Computed values

At the r²SCAN level, α-MnMoO4-type CrVO4 (#12) shows an E_form of -2.5 eV atom⁻¹.
According to Boltzmann equation in r²SCAN, monoclinic Ba3Ca2Si2N6 (#15) has a wave-like tunneling fraction of the lattice thermal conductivity at room temperature from the Boltzmann transport equation with r2SCAN of 11.00 %, a κL,max/κL,min (r2SCAN, 300 K) of 1.2, a r2SCAN phonon thermal conductivity κph in the direction of poorest heat conduction at room temperature of 2.41 W/m·K, an average frequency-normalised phonon broadening at room temperature at the r2SCAN level of 1.7 % and an average κL at room temperature (BTE, r2SCAN) of 2.59 W/m·K.
According to r²SCAN, a (101)-oriented surface of tetragonal Zr2N (#136) has a surface formation energy of 2.3 J/m2.
According to r²SCAN, MnFeGe2 (P21) has a cell volume per atom of 14 Å3/atom.
According to derived from AMSET without the carriers' screening of phonons (r²SCAN's bands fitted to HSE06's, with spin-orbit coupling), and from the phonons' Boltzmann equation (r²SCAN+rVV10), orthorhombic KGaSb4 (#62) has a dimensionless figure of merit at 600 K, optimized over hole concentration, with the phonon thermal conductivity scaled from 300 K of 0.565.
According to Boltzmann equation in r²SCAN, tetragonal Ga2GeSe (#122) has a wave-like tunneling fraction of the lattice thermal conductivity at room temperature from the Boltzmann transport equation with r2SCAN of 1.92 %, a κL anisotropy (max/min) at room temperature from the r²SCAN phonon BTE of 1.03, a lowest directional κL at room temperature (r2SCAN, phonon BTE) of 9.67 W/m·K, a r2SCAN Boltzmann-equation mean phonon linewidth relative to frequency at room temperature of 1.15 %, an average κL at room temperature (BTE, r2SCAN) of 9.86 W/m·K and an average lattice thermal conductivity at room temperature for a grain size of 20 nm (r2SCAN) of 2.76 W/m·K.
According to r²SCAN, orthorhombic Ca3CdO4 (#44) has an E_form of -2.6 eV atom⁻¹.
According to r²SCAN, a (221)-oriented surface of cubic ZrPd8In7 (#221) has a surface formation energy of 1.1 J/m2.
At the revTPSS level, D03 TaW3 shows a density ρ of 18.97 g/cc and an electronic DOS g(EF) of 0.42 per eV per atom.
At the r²SCAN level, triclinic HfZr4C4 (#2) shows an E_form of -1.0 eV atom⁻¹.
At the HSE level, AcGaO3 (Pm-3m) shows a computed smallest valence-to-conduction band separation at the same k-point of 5.13 eV, a density ρ of 9.40 g/cc and an energy relative to competing phases of -5 meV/atom.
According to DD-r²SCANH with spin-orbit coupling, monoclinic Lu2ZrO5 (#12) has a DD-r²SCANH Eg(min. direct) − Eg(fundamental) of 0.00 eV.
At the r²SCAN level, Ti2TaC3 (Pnma) shows a shear modulus of 220 GPa and an elastic modulus (E) of 527 GPa.
At the AMSET without the carriers' screening of phonons (r²SCAN's bands fitted to HSE06's, with spin-orbit coupling) level, chalcopyrite MgSiP2 shows an AMSET-calculated electron mobility μe at 900 K of 56 cm²/(V s), an n-type PF_max at 900 K calculated with AMSET of 20.8 μW/(cm K²), a Seebeck coefficient calculated with AMSET at 900 K and an electron concentration of 10¹⁹ cm⁻³ of -315 uV/K, a ZT at optimal n-type doping (T = 900 K, assumed κL) of 0.68, a μe (AMSET, 900 K, second-best axis) of 56 cm²/(V s) and an intrinsic electron–polar-phonon scattering rate at 900 K of 76.1 per ps.
According to r²SCAN, with independent particles, BaAgIn4 (Cmcm) has a thin-film extinction coefficient (k) at λ = 193 nm of 1.66, a 193 nm refractive index (RI) of the film of 0.65 and an absorber thickness for OD = 3 at λ = 193 nm of 70 nm.
According to Boltzmann equation in PBEsol, rhombohedral LaAlO3 (R-3c) (temperature: 300) has an average phonon thermal conductivity at room temperature from Boltzmann transport with the PBEsol functional of 7.71 W/m·K, a smallest eigenvalue of κ_lat (PBEsol, phonon BTE, T = 300 K) of 7.03 W/m·K, a lattice thermal conductivity anisotropy κ_max/κ_min at room temperature (PBEsol, BTE) of 1.29, a phonon ⟨Γ/ω⟩ at room temperature (PBEsol, BTE) of 2.38 % and a κC/(κP + κC) at room temperature (PBEsol phonon BTE) of 9.96 %. In experiments on LaAlO3 (R-3c), the thermal conductivity is 11.5 W/(m K) (295 K, dc heated bar).
At the r²SCAN level, a (10-2)-oriented surface of monoclinic Na3GaS3 (#14) shows an IP of 4.8 eV.
At the TASK level, rhombohedral NaNbN2 (#166) shows a computed TASK lowest direct band gap minus fundamental band gap of 0.22 eV.
At the HSE level, tetragonal MgBe2N2 (#140) shows a computed energy gap of 3.8 eV.
According to r²SCAN+rVV10, cubic Sn3Te4 (#221) has a bulk elastic modulus of 46 GPa.
At the r²SCAN level, orthorhombic MnCo2In2 (#71) shows a cell volume per atom of 16 Å3/atom.
According to r²SCAN, Reuss's bound at 300 K, orthorhombic MgZr2O5 (#63) has a r2SCAN Reuss-averaged bulk modulus at room temperature of 148.1 GPa.
At the PBE0 level, CaLu2O4 (Cmcm) shows an ε(0) of 20.
According to r²SCAN, monoclinic SrBiO3 has a magnetic moment per atom of 0.0 μB/atom.
According to Boltzmann equation in r²SCAN, with Mg's mass set to 9, tetragonal AgMg2GaS4 (#121) (temperature: 300, mass of: Mg, mass: 9.0) has a Tr(κph)/3 at room temperature from the phonon Boltzmann equation at the r2SCAN level, with one atomic species assigned a different mass of 3.36 W/m·K, a lattice thermal conductivity along the most conductive direction at room temperature (BTE, r2SCAN, atomic mass of one element changed) of 3.57 W/m·K, a lowest directional κL at room temperature (r2SCAN, phonon BTE, mass of one element altered) of 2.93 W/m·K, a lattice thermal conductivity anisotropy κ_max/κ_min at room temperature with one element's mass changed (BTE, r2SCAN) of 1.22, an orientationally averaged lattice thermal conductivity κl at room temperature with monoisotopic elements and mass substitution on one species (Peierls–Boltzmann equation, r2SCAN) of 3.42 W/m·K and a r²SCAN BTE mode-averaged phonon linewidth normalized by frequency at room temperature with mass substitution on one element of 1.82 %.
According to r²SCAN+rVV10, with independent particles, monoclinic Er5CuS4 (#12) has a thin-film extinction coefficient (k) at λ = 365 nm of 1.08 and a 365 nm refractive index (RI) of the film of 1.78.
At the AMSET without the carriers' screening of phonons (r²SCAN's bands fitted to HSE06's, with spin-orbit coupling) level, rhombohedral CdAlSbTe (#160) shows a Seebeck coefficient calculated with AMSET at 600 K and an electron concentration of 10¹⁹ cm⁻³ of -164 uV/K, an intrinsic electron–polar-phonon scattering rate at 600 K of 29.1 per ps, a POP share of the total electron scattering rate at 600 K (pure crystal) of 91 % and an electron conductivity σn at 600 K (10¹⁹ electrons/cm³, AMSET) of 352 S/cm.
At the r²SCAN level, tetragonal Sr4Cd3Tl (#139) shows a bulk elastic modulus of 28 GPa.
According to HSE, GaAl2P3 (Imm2) has an E_form of -0.7 eV atom⁻¹.
According to r²SCAN, rhombohedral LiSc3Cu8 (#160) has a cell volume per atom of 14 Å3/atom.
At the r²SCAN+U, from the elastic constants level, orthorhombic YMoO3 (#62) shows a polycrystalline longitudinal sound velocity of 6.70 km s⁻¹, a vt (polycrystal) of 3.38 km s⁻¹ and an elastic Debye temperature of 483 K.
According to r²SCAN+U, orthorhombic CaNi2(O2)(PO4)2 (#70) has an E_form of -2.0 eV atom⁻¹.